## lead tin phosphide PbSnP2 [P3m1, No. 156]
DFT (LDA) results
calculated band gap: 0.46 eV

## beta-Si3N4, indium-on-silicon substitution (In_Si), 1 in 12
PW91 results
remark: doubtful
net spin moment of the cell: 0.379 μB
largest spin moment on one atom: 0.168 μB

## titanium tantalum silicide TiTaSi4 [P2/c, No. 13], (010)-oriented surface, 8.6 Å film
DFT-PBE results
density of states within about 0.2 eV of the Fermi level: 0.666 states/eV per atom

## 1T-TiSe2, 2D form, 1 layer
rSCAN results
remark: doubtful: it includes the strain energy of another functional's geometry
energy of formation: -1.28 eV/atom

## C [R-3m, No. 166], 2D form, 5 layers
PBE+D2 results
cleavage energy: 0.38 J/m2

## r-BN, 2D form, 1 layer
DFT (LDA) results
hole mass (harmonic mean over directions): 0.617 m_e

## ordered W0.75Mo0.25S0.25Te1.75 [Pm, No. 6]
DFT-PBEsol results
density of states within about 0.4 eV of the Fermi level: 0.299 states/eV per atom

## iridium platinum germanide IrPtGe2 [Pmn21, No. 31]
SevenNet-0 (machine-learned potential) results
volume: 16.3 Å³/atom

## chalcopyrite CdGeAs2
PBE+D3(BJ) results
calculated band gap: 0.00 eV
experimental value: band gap 0.53 eV

## delafossite PdCoO2 [R-3m, No. 166], neutral oxygen-site vacancy (V_O), 28-atom cell
DFT-r2SCAN results
density of states within about 0.4 eV of the Fermi level: 0.219 states/eV per atom

## titanium molybdenum nitride TiMoN2 [P-6m2, No. 187], (11-20)-oriented surface, 8.5 Å film
MACE-MPA-0 (machine-learned potential) results
surface energy: 2.16 J/m2

## GeHf5N8 [Pm, No. 6]
DFT (LDA) results
calculated widest gap near the Fermi level: 1.325 eV
calculated gap between filled and empty levels: 1.325 eV

## magnesium lead oxide MgPb3O4 [P4mm, No. 99], neutral oxygen-site vacancy (V_O) (4-fold site), 32-atom cell, from the pure elements
rev-vdW-DF2 results
defect formation energy: 3.63 eV

## silver sulfide Ag2S [Pn-3m, No. 224]
DFT-PBE results
volume: 26.9 Å³/atom
experimental value: Ag2S (P21/c): volume 18.90 Å³/atom (diffraction)

## zirconium tantalum carbide Zr3Ta2C5 [R-3m, No. 166], (100)-oriented surface, 5.6 Å film
PET-OMAD-S (machine-learned potential) results
surface energy: 4.24 J/m2

## AuBe intermetallic [P213, No. 198], (001)-oriented surface, 4.7 Å film
DFT (LDA) results
remark: doubtful: it includes the strain energy of another functional's geometry
surface energy: 1.41 J/m2

## ordered W0.5Mo0.5B2 [R3m, No. 160]
DFT (LDA) results
density of states within about 0.4 eV of the Fermi level: 0.281 states/eV per atom

## La2Si3N4O3 [P-421m, No. 113], (100)-oriented surface, 7.8 Å film
DFT-PBEsol results
ionization energy: 3.91 eV

## CdGeSe3 [R3m, No. 160], 2D form, 2 layers
DFT-PBE results
remark: doubtful
work function: 6.19 eV

## Sc2Ge2Te5 [P-3m1], I substituting for Te (next to 3 Sc), 1 in 20
rev-vdW-DF2 results
lattice constant a: 4.159 Å
lattice constant c: 17.14 Å
mean distance from the doped site to its 3 nearest neighbours: 2.964 Å
change in volume per atom: -0.082 %

## NbW2Mo3 intermetallic [Cmm2, No. 35], (010)-oriented surface, 4.5 Å film
DFT-r2SCAN results
density of states within about 0.2 eV of the Fermi level: 1.028 states/eV per atom

## MgW intermetallic, (100)-oriented film, about 12 Å thick, with In for the outermost Mg
DFT-PBE results
work function: 3.97 eV

## ZrWN2 [P-6m2], (11-20) surface, 5.5 Å film
DFT-PBE results
mean distance to the nearest neighbour: 2.124 Å
distance between the film's outermost nuclei: 4.388 Å
shortest distance between two atoms: 2.045 Å

## Janus SnSSe [P3m1, No. 156], 2D form, 2 layers
HSE06@PBE results
calculated smallest direct gap: 1.866 eV